DFT results

DFT-PBEsol predicts that PdNiHf10 [C2/m] has a V/N of 19.8 Å³/atom.

DFT-PBEsol gives PdK2Te2 [Cmc2_1] a V/N of 32.7 Å³/atom.

rev-vdW-DF2 predicts that MoTaTi2S8 [Imm2] has a V/N of 18.8 Å³/atom.

In experiments on Sc2Si2O7 (C2/m), the volume is 11.47 Å³/atom (diffraction). DFT-r2SCAN gives scandium disilicate (Sc2Si2O7) [P2_1/c] a V/N of 11.4 Å³/atom.

PET-OMat-S+D3(BJ) (machine-learned potential) predicts that Al2Mg2S2Se3 [P-3m1] has a V/N of 21.7 Å³/atom.

DFT-PBEsol predicts that Ir4Zr4SiGe3 [Pm] has a V/N of 16.3 Å³/atom.

DFT-r2SCAN predicts that BeCuGaSe3 [Cm] has a V/N of 20.2 Å³/atom.

PET-OMat-S (machine-learned potential) predicts that In4RuLa [Pmma] has a V/N of 24.1 Å³/atom.

DFT-r2SCAN predicts that NbMo5 [C2/m] has a V/N of 16.0 Å³/atom.

r2SCAN+rVV10 gives Co2MoTi3SiGe2 [Pm] a V/N of 13.9 Å³/atom.

DFT-HSE06 predicts that AlB2PAs2 [Imm2] has a V/N of 15.7 Å³/atom.

Experimentally, Ti2Ni (Fd-3m) has a volume of 14.94 Å³/atom (diffraction). DFT-PBEsol predicts that Ti2Ni [Fmmm] (remark: doubtful: it relaxed to a cell whose proportions differ from the given one's by over 8%) has a V/N of 14.1 Å³/atom.

DFT-r2SCAN predicts that GaAl4NP4 [Imm2] has a V/N of 18.2 Å³/atom.

rVV10 predicts that Nb2PdTe6 [C2/m] has a V/N of 28.2 Å³/atom.

rVV10 predicts that PtTeCl2 [P-1] has a V/N of 24.9 Å³/atom.

MACE-MPA-0 (machine-learned potential) predicts that Te2SeSO8 [Cm] has a V/N of 16.4 Å³/atom.

MACE-MPA-0 (machine-learned potential) predicts that Co2Sc2Si [C2/c] has a V/N of 15.1 Å³/atom.

DFT-PBEsol gives AgBS2 [I-42d] a V/N of 15.7 Å³/atom.

DFT-r2SCAN gives PtRu6Nb5 [Immm] a V/N of 15.6 Å³/atom.

DFT-HSE06 predicts that CdLiCsTe2 [I-4m2] has a V/N of 34.6 Å³/atom.

DFT-r2SCAN gives SnNb8 [I4/mmm] a V/N of 18.5 Å³/atom.

DFT-HSE06 predicts that Al3Ga3S6Te2Se [Cm] has a V/N of 24.5 Å³/atom.

As measured, NbN (P-6m2) has a volume of 10.44 Å³/atom (diffraction). SevenNet-0 (machine-learned potential) gives WC-type niobium nitride a V/N of 11.1 Å³/atom.

PET-OMAD-S (machine-learned potential) predicts that AgCu3Ge2S6 [P1] has a V/N of 18.8 Å³/atom.

DFT-r2SCAN predicts that Mo2As2P [Cm] has a V/N of 16.8 Å³/atom.

In the lab, In2CuCa (Cmcm) shows a volume of 22.09 Å³/atom (diffraction). DFT-r2SCAN gives In2CuCa [Cmcm] a V/N of 22.1 Å³/atom.

Experimentally, Ni3Ta (Pmmn) has a volume of 12.34 Å³/atom (diffraction). DFT-PBEsol gives Ni3Ta [R-3m] a V/N of 11.9 Å³/atom.

DFT-PBEsol predicts that SnPbSTe [P2_1/m] has a V/N of 28.2 Å³/atom.

DFT-r2SCAN gives Ni3Ge [I4/mmm] a V/N of 11.0 Å³/atom.

PBEsol+SOC gives BaPdAs [P-6m2] a V/N of 25.3 Å³/atom.

DFT-PBEsol gives Pd12PtCuTa2 [I4/mmm] a V/N of 14.6 Å³/atom.

SevenNet-l3i5 (machine-learned potential) gives AlIn4P2Sb3 [Cm] a V/N of 30.8 Å³/atom.